First-principles data

BEEF-vdW gives tetragonal Pt2Ni9Ge (P4/mmm) a mean density of states in a window of roughly ±0.4 eV centred on EF of 1.339 states/eV per atom, a degree of spin polarisation around EF of -37.56 % and a maximum local spin moment of 0.672 Bohr magnetons. DFT-PBEsol gives orthorhombic VTe2 (Pnnm) (remark: not the ground state) a ΔEf of -0.30 eV per atom. SevenNet-0 (machine-learned potential) predicts that monoclinic SnSO3 (P2_1/m) has a V/N of 16.4 Å³ per atom. r²SCAN+D3(BJ) gives hexagonal WSn3S4Te4 (P-6m2) (on the lattice of WMo3S4Te4) a mean density of states in a window of roughly ±0.4 eV centred on EF of 0.408 states/eV per atom. r²SCAN+D3(BJ)-ATM gives triclinic C14H16N2O6 (P-1) a V/N of 8.6 Å³ per atom. Experimentally, it has a volume of 9.51 Å³/atom (298 K, diffraction). BLYP+D3(BJ) predicts that orthorhombic Mg3SSeTe (Imm2) (remark: doubtful) has a hole effective mass (harmonic mean over directions) of 0.749 m_0. DFT-r2SCAN gives monoclinic Na3CrH6 (C2/m) (-0.5% biaxial strain in the (001) plane) an electron effective mass of 0.82 m_0. mBEEF predicts that tetragonal SbAsSe (P4/nmm) has a V/N of 22.6 Å³ per atom. GFN1-xTB (tight binding) gives trigonal NbSeS (P-3m1) (P-3m1 order with 25% unlike pairs) a mean density of states in a window of roughly ±0.4 eV centred on EF of 0.990 states/eV per atom. PET-OMat-S (machine-learned potential) predicts that Pb2SSe (P4/mmm) has a V/N of 28.6 Å³ per atom. MACE-MPA-0 (machine-learned potential) predicts that cubic Cs2PtBr6 (Fm-3m) (on the lattice of Cs2NpBr6) has a polycrystalline longitudinal elastic wave velocity vl of 1.637 km/s, a transverse sound velocity vt of the polycrystalline aggregate of 1.001 km/s and a Debye temperature derived from elastic moduli of 95.12 K. DFT-PBEsol gives cubic NaBaCdSb (P-43m) a ΔEf of -0.44 eV per atom.